First-principles data

Within PBE+D3(BJ), a 2D slab of ordered Bi2Te0.5S2.5 is found to have a computed band-gap energy of 1.01 eV.
Within DFT (PBE), the wurtzite gallium phosphide(10-10) surface in P63mc (13.5 Å thin film) is found to have a computed band-gap energy of 1.37 eV. As measured, GaP (P63mc) has a band gap of 2.19 eV (nanostructure, film, 10 K, photoluminescence excitation).
A (110) slab of magnesium oxide (MgO) (with a thickness of about 10 Å) was studied in HSE06@PBE, where its computed band-gap energy equals 3.68 eV.
Within WC, ordered Si0.875Ge0.125 in P-43m is found to have a computed band-gap energy of 0.29 eV.
ordered In0.25Al0.25Ga0.5As0.25P0.25Sb0.5 in Cm was studied in DFT (PBEsol), where its computed band-gap energy equals 0.37 eV.
Within DFT (PBEsol), the (100) surface plane of IrCo2Pt intermetallic in I-4m2 (7.3 Å thin film) is found to have a computed band-gap energy of 0.00 eV.
The (0001) surface plane of indium gallium oxide InGaO3 in R-3 (18.8 Å thin film) was studied in DFT (PBEsol), where its computed band-gap energy equals 1.72 eV. In experiments on bulk InGaO3 (β-Ga2O3 type, C2/m), the band gap is 3.3 eV (approximate).
Within HSE03, the Ga3AsSb2(100) surface in Imm2 (8.6 Å thin film) is found to have a computed band-gap energy of 1.19 eV.
Within DFT (PBE), the (001) surface plane of hafnium niobium oxide HfNbO4 in P21/c (10.6 Å thin film) (remark: doubtful: the gap is so narrow that the bands may be crossed or inverted) is found to have a computed band-gap energy of 0.07 eV.
Within r2SCAN meta-GGA, MgHg3Te4 in I-42m is found to have a computed band-gap energy of 0.43 eV.
Within HSE06@PBE, the ordered Sn0.5Si0.5O2(010) surface in Cmmm (12.9 Å thin film) is found to have a computed band-gap energy of 3.25 eV.
Within optB86b-vdW, the (11-20) surface plane of scandium aluminum arsenide ScAlAs2 in R-3m (5.7 Å thin film) is found to have a computed band-gap energy of 0.00 eV.